Computed values

We ran GGA-PBEsol on Ni5MoNb6 in #71 and found that its density of electronic states g(E) within roughly 0.4 eV on either side of the Fermi level is 1.148 states/eV per atom. When SnGe in #12 (-1.2% (010) biaxial strain) is calculated with GGA-PBEsol, the atomic volume is 22.2 Å³/atom. When In4Pt3IrSr2 in #115 (at p = 1.5 GPa) is calculated with optB88-vdW, the density of electronic states g(E) within roughly 0.2 eV on either side of the Fermi level is 0.485 states/eV per atom. We ran HSE on Zn3Mg2S5 in #44 (+1% strain applied along the [010] axis) and found that its maximum first-shell S–neighbour separation r_max is 2.450 Å and its average Poisson strain is -0.320 %. When CaRb2Br2I2 in #139 is calculated with GGA-PBEsol, the modulus of rigidity (Hill average) is 6.59 GPa, the E_Hill is 17.25 GPa, the C11 is 36.79 GPa, the C12 is 6.17 GPa and the C13 is 6.17 GPa. When TiZrSSe3 in #6 (+1.5% strain applied along the [001] axis) is calculated with r²SCAN+rVV10, the unit-cell parameter a is 6.040 Å, the unit-cell parameter b is 3.632 Å, the lattice constant c is 6.407 Å, the density is 4.821 g/cc, the nearest-neighbor distance averaged over all atoms is 2.536 Å and the shortest S–X distance (X in the first shell) is 2.449 Å. When Ca2In in Cmcm is calculated with LDA, the theoretical Eg is 0.00 eV. When BAlN2 in Pca21 (-1.5% biaxial strain in the (001) plane) is calculated with HSE06@PBE, the theoretical Eg is 6.08 eV. We ran LDA on AlB2-type manganese diboride in #191 (remark: not the ground state) and found that its net magnetization is 0.54 μ_B/atom. When MnB2 (P6/mmm) is measured, the saturation moment per atom is 0.0833 μB (AlB2 type, bulk magnetic measurements). We ran GGA-PBEsol on Pt9MnNb2 in #123 and found that its density of electronic states g(E) within roughly 0.4 eV on either side of the Fermi level is 0.584 states/eV per atom, its electron spin polarization in an energy window around EF is 0.34 % and its largest on-site spin moment is 4.102 μ_B. When SnZnGePAs in #1 (-1% (001) biaxial strain) is calculated with optB88-vdW, the density of electronic states g(E) within roughly 0.2 eV on either side of the Fermi level is 0.051 states/eV per atom. We ran r²SCAN on InHf4C2Sb in #187 (at p = 5 GPa) and found that its unit-cell parameter a is 3.317 Å, its lattice constant c is 14.14 Å, its density is 12.01 g/cc, its nearest-neighbor distance averaged over all atoms is 2.450 Å, its shortest Sb–X distance (X in the first shell) is 2.954 Å and its maximum first-shell Sb–neighbour separation r_max is 3.317 Å. When C10H6F6N2O2 in #2 (at p = 2 GPa) is calculated with r²SCAN+D3(BJ), the atomic volume is 8.9 Å³/atom. Measurements on C10H6F6N2O2 (P-1) at ambient pressure find a volume of 10.64 Å³/atom (294 K, diffraction). When NiPtCo6 in #12 (+2.4% strain applied along the [100] axis) is calculated with GGA-PBEsol, the unit-cell parameter a is 8.080 Å, the unit-cell parameter b is 3.500 Å, the lattice constant c is 7.091 Å, the density is 11.28 g/cc, the nearest-neighbor distance averaged over all atoms is 2.438 Å and the shortest Ni–X distance (X in the first shell) is 2.437 Å. We ran MACE-MPA-0 (machine-learned potential) on B2 RhAl in Pm-3m (+0.75% biaxial strain in the (001) plane) and found that its E(ε) − E(0) is 1.548 meV per atom and its mean in-plane stress σ∥ (positive = tensile) is 2.435 GPa. We ran r²SCAN+rVV10 on Ti4C3 in #166 and found that its atomic volume is 11.5 Å³/atom. When fcc platinum is calculated with LDA, the atomic volume is 14.7 Å³/atom. Experiment gives it a volume of 15.09 Å³/atom (diffraction). We ran HSE on Al3Ga4P3Sb4 in #160 (-1.6% (0001) biaxial strain) and found that its theoretical minimum direct energy gap is 0.163 eV. When nickel orthosilicate spinel (at p = 20 GPa) is calculated with r²SCAN, the direction-averaged hole mass mh (harmonic mean) is 1.349 m_0 and the largest on-site spin moment is 1.647 μ_B. In experiments on Ni2SiO4 (Pnma) at ambient pressure, the ordered moment is 2.03 μB (for Ni, 2 K, neutron powder diffraction). When Ga3In2P4Sb in #8 is calculated with GAM, the electron effective mass m* is 0.09 m_0. We ran rVV10 on COSe in #160 (+1.5% (10-10) biaxial strain) and found that its softest optical mode frequency at q = 0 (negative if unstable) is 86.76 cm^-1. We ran r²SCAN on MgCd3S2Se2 in #65 (+1% strain applied along the [010] axis) and found that its maximum first-shell Mg–neighbour separation r_max is 2.785 Å and its average Poisson strain is -0.271 %. We ran r²SCAN on MnVCaP2 in #119 (remark: doubtful) and found that its theoretical Eg is 0.00 eV. We ran r²SCAN on Sr3Cu2Zn2As4 in P-3m1 (+2.4% biaxial strain in the (0001) plane) and found that its theoretical Eg is 0.00 eV. When Ba3NiRu2Ir3As6 in F222 (+2.4% biaxial strain in the (100) plane) is calculated with rev-vdW-DF2, the density of electronic states g(E) within roughly 0.4 eV on either side of the Fermi level is 0.612 states/eV per atom. When TaNi7 in I4/mmm (on the lattice of TaPd7) is calculated with mBEEF, the theoretical Eg is 0.00 eV. When Mg4BaGeSi2 in #123 is calculated with LDA, the density of electronic states g(E) within roughly 0.2 eV on either side of the Fermi level is 0.197 states/eV per atom. We ran r²SCAN+D3(BJ) on WNbZr2S8 in #44 and found that its density is 4.818 g/cc, its nearest-neighbor distance averaged over all atoms is 2.467 Å, its unit-cell parameter a is 3.403 Å, its unit-cell parameter b is 24.55 Å, its lattice constant c is 5.903 Å and its average of the 6 shortest interatomic distances from the W site is 2.445 Å. We ran AM05 on GaAl3Ag4Te8 in #8 (-3% strain applied along the [001] axis) and found that its theoretical Eg is 0.00 eV. We ran rev-vdW-DF2 on Au2B2S2TeSe in #5 and found that its theoretical Eg is 0.22 eV. We ran r²SCAN50 on NaAlS2 in R3m (on the lattice of AgAlS2) and found that its energy at which optical absorption first reaches 10 per micrometre is 7.199 eV, its R(589 nm) is 11.10 %, its refractive index n (λ = 589 nm) is 1.999, its extinction coefficient κ (λ = 589 nm) is 0.000, its refractive index n (λ = 193 nm) is 2.452 and its extinction coefficient κ (λ = 193 nm) is 0.000. When InCrO2 in C2/m (-0.75% biaxial strain in the (010) plane) is calculated with PET-OMat-S (machine-learned potential), the E(ε) − E(0) is 1.286 meV per atom and the mean in-plane stress σ∥ (positive = tensile) is -2.158 GPa.